Simulation summary

Calculations on Cu2GeSe3 (Cc) with r²SCAN yield a total magnetic moment per atom of 0.00 μB per atom. With r²SCAN, we obtain for ZnSiAsP (Cc) (carriers: electrons, per-atom: 0.1) a r2SCAN-calculated critical temperature for superconductivity at an electron doping level of 0.1 per atom of 4.6 K, an anisotropic T$_c$ at a doping of 0.1 electrons per atom (r2SCAN) of 4.7 K, an e-ph coupling parameter for 0.1 excess electrons per atom using the r²SCAN functional of 0.66 and a logarithmic moment ω$_{log}$ of the r2SCAN Eliashberg spectral function at a doping level of 0.1 e⁻/atom of 15.4 meV. Calculations on rhombohedral TlLaSe$_2$ (R$\bar{3}$m, No. 166) with HSE06 yield a calculated band-gap energy of 2.20 eV. With r2SCAN, for the best-conducting or the mean polarisation, we obtain for Pd5B (C2/m) (remark: above a zero of ε1 at 4.94 eV that is too damped to count) a lowest plasmon energy (best-conducting or mean polarization) of 23.16 eV. With r²SCAN, we obtain for cubic Ta$_6$IrAu (Pm$\bar{3}$, No. 200) a B$_0$ of 237 GPa. With vdW-DF-cx, we obtain for Sc4In3Al (P4/mmm) an atomic volume of 21.0 A^3/atom. Calculations on scheelite-type LuVO$_4$ (temperature: 300, grain: 20) with Boltzmann equation in PBEsol yield an average phonon thermal conductivity at 300 K from Boltzmann transport with the PBEsol functional of 5.57 W m-1 K-1, a PBEsol Boltzmann-transport lattice thermal conductivity κ$_l$ along the lowest-κ direction at 300 K of 4.93 W m-1 K-1, a lattice thermal conductivity anisotropy κ$_{max}$/κ$_{min}$ at 300 K (PBEsol, BTE) of 1.19, an average phonon linewidth-to-frequency ratio at 300 K from the Boltzmann transport equation with PBEsol of 2.05 %, a κ$_C$/(κ$_P$ + κ$_C$) at T = 300 K (PBEsol phonon BTE) of 6.76 % and a PBEsol mean LTC in 20 nm grains at 300 K from Boltzmann transport theory of 2.71 W m-1 K-1. In experiments on LuVO4 (I41/amd), the thermal conductivity is 7.5 W/(m K) (single crystal, along a, undoped, approximate literature average). Calculations on orthorhombic EuBr$_2$ (Pnnm, No. 58) with r²SCAN yield a formation energy from the elements of -2.29 eV atom⁻¹. Measurements on EuBr2 (tetragonal, P4/n) find a formation enthalpy of -745 kJ/mol. Calculations on rhombohedral PbNb2O6 (R3m) with r2SCANh (remark: without LO-TO splitting) yield a highest phonon wavenumber at q = 0 (without LO–TO splitting) of 937 1/cm. Calculations on CdBr2 (P63mc) with Boltzmann equation in r2SCAN+rVV10 yield a fractional contribution of intermode tunnelling to κ$_{ph}$ at T = 300 K from the phonon Boltzmann equation in r2SCAN of 5.92 %, a ratio of maximum to minimum directional lattice thermal conductivity at 300 K from the Boltzmann transport equation with the r2SCAN functional of 3.63, a 300 K lattice thermal conductivity (LTC) in the lowest-κ direction from r2SCAN Boltzmann transport calculations of 0.64 W m-1 K-1, an average frequency-normalised phonon linewidth at 300 K (Boltzmann transport, r2SCAN) of 4.44 %, a directionally averaged lattice thermal conductivity κ$_L$ at 300 K from the r2SCAN phonon BTE of 1.77 W m-1 K-1 and a mean phonon thermal conductivity κ$_{ph}$ at 300 K and 20 nm grain size calculated using r2SCAN with van der Waals corrections of 0.991 W m-1 K-1. Calculations on orthorhombic NbTe$_5$ (Cmcm, No. 63) with r²SCAN yield a min. plasma freq. over all directions of 0.90 eV, a ħω_p (largest principal component) of 4.40 eV, an ω$_p$ (E ∥ a) of 3.58 eV, a b-axis plasma frequency of 0.90 eV, an ω$_p$ (E ∥ c) of 4.40 eV and a r.m.s. velocity on the Fermi surface of 5.10 10⁵ m/s. With r2SCAN+U, we obtain for alpha-NiMoO$_4$ (C2/m, No. 12) a wavenumber of the softest optical phonon of 95 1/cm. With r2SCANh, we obtain for monoclinic CuTaO$_3$ (C2/m, No. 12) an atomic volume of 13.7 A^3/atom. With r²SCAN, we obtain for trigonal Hf$_3$MoZn$_2$ (P$\bar{3}$m1, No. 164) an atomic volume of 18.0 A^3/atom. With r²SCAN, we obtain for monoclinic InNb$_3$O$_9$ (Cc, No. 9) an electronic dielectric permittivity ε$_{el}$ (r2SCAN meta-GGA) of 5.17. Calculations on tetragonal NaPt$_4$Ge$_2$ (P4$_2$/mnm, No. 136) with r²SCAN yield a formation energy from the elements of -0.49 eV atom⁻¹. Calculations on rhombohedral FeNi$_6$ (R$\bar{3}$, No. 148) with Meep, on r2SCAN yield a wire-grid polarizer extinction ratio at 248 nm of 17.1 dB and a transmission of the wire grid at 248 nm of 41 %. Calculations on rhombohedral V$_3$MoO$_6$ (R3, No. 146) with HSE06, on the structure from r2SCAN+U yield a high-frequency relative permittivity of 6.54. With r²SCAN, we obtain for tetragonal RbCaSb (P4/nmm, No. 129) a κ$_{ph}$,a (300 K, r2SCAN BTE) of 1.69 W m-1 K-1, a BTE-calculated b-direction phonon thermal conductivity κ$_{ph}$ at 300 K in r2SCAN of 1.69 W m-1 K-1, a lattice thermal conductivity along [001] at 300 K obtained by solving the BTE with r2SCAN force constants of 0.93 W m-1 K-1, a MFP below which phonons contribute 50% of κ$_{lat}$ at 300 K (r²SCAN, BTE) of 10.8 nm, an isotropic average of the lattice thermal conductivity tensor at 300 K without isotopic disorder (phonon Boltzmann equation, r2SCAN meta-GGA) of 1.46 W m-1 K-1 and a Γ$_{4ph}$/Γ$_{total}$ of heat-carrying phonons (r2SCAN, 300 K) of 16.8 %. Calculations on orthorhombic Rb$_2$PbO$_3$ (Cmc2$_1$, No. 36) with r2SCANh, of the electrons alone, at long wavelengths yield a birefringence of 0.204 and a refractive index (RI) of 1.816. With r2SCAN+rVV10, we obtain for CuHg2GaSe4 (I-4) an atomic volume of 25.0 A^3/atom. Calculations on tetragonal CaIrSn (P4/nmm, No. 129) (start: r²SCAN) with G0W0@r2SCAN yield a G0W0 electron lifetime at 2 eV of 4.4 fs, an electron inelastic mean free path λ at 2 eV in the G0W0 approximation of 2.2 nm, an inelastic lifetime τ of 2 eV holes in the G0W0 approximation of 7.1 fs, a hole λ$_{inel}$ (2 eV, G₀W₀) of 1.91 nm and an electron inelastic mean free path λ at 5 eV in the G0W0 approximation of 0.5 nm. Calculations on tetragonal Co$_9$Ge$_4$B$_2$ (I$\bar{4}$2m, No. 121) with r²SCAN yield a red-green coordinate a* minus yellow-blue coordinate b* of -5.2. Calculations on tetragonal Fe$_3$Co$_4$Ge (P4/mmm, No. 123) with OFR2 yield a formation energy from the elements of -0.14 eV atom⁻¹. Calculations on K2Na3SiP3 (Pnma) with r²SCAN yield a mass density of 1.95 g/cm^3, an energy above the convex hull of competing phases of -10 meV/atom and a cohesive energy per atom of 2.76 eV atom⁻¹. With r²SCAN, we obtain for a (11$\bar{2}$0) slab of rhombohedral MgHfO$_3$ (R3c, No. 161) (alt. termination) a surface formation energy of 1.83 J m⁻². Calculations on tetragonal BaZnSbF (P4/nmm, No. 129) with r2SCAN+rVV10, at 300 K with vibrations yield a vibrationally corrected r²SCAN volume at 300 K of 24.06 A^3/atom. In the lab, it shows a volume of 24.08 Å³/atom (293 K, diffraction). With r²SCAN, we obtain for a (11$\bar{4}$) slab of monoclinic ScHf$_6$N (C2/c, No. 15) a surface formation energy of 1.97 J m⁻². Calculations on Re2N (P63/mmc) with the Boltzmann equation for a metal (r2SCAN, scaled by Ziman's formula, with PBEsol's spin-orbit correction) yield a ρ$_{ph}$(77 K) from Ziman's formula (r2SCAN, with any SOC correction) of 3.08 micro-ohm cm. Calculations on a (100) slab of orthorhombic Ga$_5$As$_3$Te$_3$ (Pmm2, No. 25) with r2SCAN+rVV10 yield a surface formation energy of 0.63 J m⁻². Calculations on LaPd2Si2 (C2/c) with r²SCAN yield a majority-minus-minority spin polarisation of the current of 0.00 %, a min. plasma freq. over all directions of 2.59 eV, a ħω_p (largest principal component) of 4.31 eV, a ρ$_{0λ}$ of 17.8 10⁻¹⁶ Ω m², a (ρλ)_min (best transport axis) of 13.7 10⁻¹⁶ Ω m² and a highest ρλ among the transport axes of 27.2 10⁻¹⁶ Ω m². Calculations on Ag2CuTiO4 (P2/m) with r2SCAN+U yield a B$_0$ of 130 GPa.